First-principles data

Calculations on RbLi2MnO3 in Pmmn, no. 59 with PBE+U yield a volume of 17.6 Å³/atom.

With PET-MAD-S 1.6 (machine-learned potential), we obtain for Ga2AsN3 in R3, no. 146 a formation energy of 0.03 eV/atom.

Calculations on BeHgZn2S4 in P3m1, no. 156 with MACE-MPA-0 (machine-learned potential) (remark: without LO-TO splitting) yield a highest zone-center phonon of 574 cm-1.

Calculations on monoclinic CsH2PO4 in P2_1/m, no. 11 (-4.5% uniaxial strain parallel to [001]) with r2SCAN (remark: doubtful: two programs disagree under PBEsol; without LO-TO splitting) yield a highest zone-center phonon of 2948 cm-1. In the lab, unstrained CsH2PO4 (P21) shows a highest zone-centre phonon of 2680 cm⁻¹ (80 K, Raman).